Calculated properties

tetragonal Mo1 N1 V1 in P4/nmm
functional: r2SCAN
volume: 11.0 Å³/atom

Ga2O3 in R3m
functional: r2SCAN
volume: 10.3 Å³/atom
experimental value: Ga2O3 (C2/m): volume 10.44 Å³/atom (273 K, diffraction)

Sr3InO in Pm-3m
functional: AM05
remark: without LO-TO splitting
highest zone-center phonon frequency: 216 cm-1

triclinic Mo1 Nb2 O8 in P1, (001) in-plane biaxial strain of +2.4%, no out-of-plane cell relaxation
functional: PBEsol
calculated smallest direct gap: 2.470 eV

GeSiCSn in Cc, at 5 GPa
functional: HSE06
calculated band gap: 0.47 eV

rhombohedral Ba1 H6 Pd1 in R-3m
functional: PBEsol
lowest optical phonon at the zone centre (negative if imaginary): 81.99 cm⁻¹
mean electronic relative permittivity: 5.463
long-wavelength refractive index (mean over directions): 2.337
birefringence (extraordinary less ordinary index): 0.078

Ag2AlBO4 in I-4
functional: SevenNet-0 (machine-learned potential)
remark: without LO-TO splitting
highest zone-center phonon frequency: 862 cm-1

tetragonal ordered Mg0.8Zn0.2Se in I4/m
functional: WC
elastic constant C33: 134.8 GPa
elastic constant C44: 41.93 GPa
Poisson's ratio (Hill average): 0.229
longitudinal speed of sound in a polycrystal: 5.263 km/s
transverse speed of sound in a polycrystal: 3.120 km/s
elastic Debye temperature: 376.8 K

trigonal Br2 Cl1 K3 in P-3m1, at 2 GPa
functional: PET-MAD-S 1.6 (machine-learned potential)
volume: 31.1 Å³/atom

orthorhombic Hf1 N4 Nb1 Zr2 in Pmmm
functional: HSE06
calculated band gap: 0.00 eV

cubic H1 O4 Rb3 Se1 in P-43m, using the Cs3SeO4H cell parameters
functional: SG4
static dielectric constant: 12.2

Mg5ScPd3Zn3 in Imm2
functional: r2SCAN
density: 5.640 g/cm³
mean distance to the nearest neighbour: 2.758 Å
lattice constant a: 4.571 Å
lattice constant b: 13.66 Å
lattice constant c: 6.431 Å
mean distance from Sc to its 8 nearest neighbours: 2.792 Å

rhombohedral Ba3 La4 O9 in R-3
functional: r2SCAN+rVV10
mean electron effective mass: 0.48 m_e

tetragonal Nb2 Pb1 in I4/mmm
functional: r2SCAN
density: 10.94 g/cm³
mean distance to the nearest neighbour: 2.920 Å
lattice constant a: 3.586 Å
lattice constant c: 9.278 Å
mean distance from the Nb site to its 14 nearest neighbours: 3.158 Å

ZnIn2SnO6 in R3, +1.2% uniaxial strain along [0001]
functional: PBEsol+D3(BJ)
calculated band gap: 1.21 eV

rhombohedral Al2 Ca1 P2 in R-3m
functional: r2SCAN
density: 2.425 g/cm³
mean distance to the nearest neighbour: 2.527 Å
lattice constant a: 3.840 Å
lattice constant c: 25.09 Å
mean distance from the P site to its 3 nearest neighbours: 2.429 Å

cubic Bi1 K2 O6 Ru1 in Fm-3m
functional: r2SCAN
spin polarisation near the Fermi level: 86.61 %

tetragonal La1 Na1 O4 Sn1 in P4/nmm
functional: r2SCAN
hole mass (harmonic mean over directions): 4.213 m_e

TaMo4 in R-3m
functional: PBEsol
lowest optical phonon at the zone centre (negative if imaginary): 179.4 cm⁻¹

CuHg2GaTeSe2S in P1
functional: PBEsol
calculated band gap: 0.00 eV

Cs2TlCl3 in Immm, +0.75% biaxial strain in the (001) plane
functional: PET-OMAD-S+D3(BJ) (machine-learned potential)
volume: 35.9 Å³/atom

Hf2RhCu3 in P4mm, at 16 GPa
functional: vdW-DF3-opt1
density of states within about 0.2 eV of the Fermi level: 0.484 states/eV per atom

monoclinic Cs1 S2 Sc1 in C2/c
functional: LDA
remark: doubtful: it includes the strain energy of another functional's geometry
formation energy: -1.81 eV/atom

monoclinic Ge6 Se5 Te1 in C2/m
functional: PET-OMAD-S (machine-learned potential)
volume: 22.2 Å³/atom

tetragonal Au4 Hf1 in I4/m, +1% strain along the [001] axis, no transverse cell relaxation
functional: r2SCAN+SOC
density of states within about 0.2 eV of the Fermi level: 0.267 states/eV per atom
energy relative to the unstrained cell: 1.070 meV/atom
uniaxial stress, positive in tension: 1.916 GPa

monoclinic Mo1 Ta4 Ti1 in C2/m, +0.75% uniaxial strain parallel to [100]
functional: AM05
density of states within about 0.2 eV of the Fermi level: 1.335 states/eV per atom

orthorhombic Ga2 S2 Se1 in Imm2
functional: HSE06
calculated band gap: 1.69 eV

orthorhombic Mo4 Ta1 W1 in Cmmm, biaxially strained by -2% in the (010) plane
functional: HSE06
volume: 15.4 Å³/atom

CsAlS2 in C2/c
functional: PBEsol
transverse speed of sound in a polycrystal: 1.656 km/s
elastic Debye temperature: 176.8 K

tetragonal Hg1 Na2 S2 in I4/mmm
functional: N12
remark: without LO-TO splitting
highest zone-center phonon frequency: 373 cm-1

MgAg2GeO4 in I-4
functional: MACE-MPA-0 (machine-learned potential)
volume: 14.5 Å³/atom

cubic Pt1 Sn1 Zn1 in F-43m
functional: PBEsol
phonon-limited resistivity at 300 K: 8.3 μΩ cm